Simulation summary

| Crystal | Space group | System | Theory | Remark | Result | expt. |
|---|---|---|---|---|---|---|
| MoAs2 | C2/m | Si substituting for Mo, 1 in 12 | r²SCAN+SOC | doubtful: it includes the strain energy of another functional's geometry | energy of substitution 2.9 eV | - |
| PtAg3 (311) | Pm-3m, cubic | 6.0 Å film | optB88-vdW | - | mean density of states in a window of roughly ±0.2 eV centred on E_F 0.298 states/eV per atom | - |
| La2Ag2O5 | C2/m, monoclinic | - | SevenNet-0 (machine-learned potential) | - | V/N 16 Å³ per atom | - |
| WMo2S3Se3 | P3m1, trigonal | - | HSE06+D3(BJ) | - | computed largest gap near E_F 1.257 eV; computed ε(lowest unoccupied) − ε(highest occupied) 1.257 eV | - |
| Sr2Sn2Bi | Cmmm | (110) surface, 13.1 Å film | v2-sregTM | - | work function Φ 3.2 eV | - |
| FeIr7 | I4/mmm, tetragonal | - | DFT (PBEsol) | - | a 5.379 Å; lattice constant c 7.610 Å | - |
| CsCuBr3 (cesium tribromocuprate(II)) | I4/mmm, tetragonal | - | DFT-LDA | - | computed energy gap 0.0 eV | CsCuBr3 (orthorhombic, face-sharing octahedral dimers, C2221): band gap 1.8 eV (powder, 300 K, diffuse reflectance UV-Vis) |
| Zr2Ti2BiSb (100) | I4mm, tetragonal | 7.9 Å film | HLE17 | - | work function Φ 4.3 eV | - |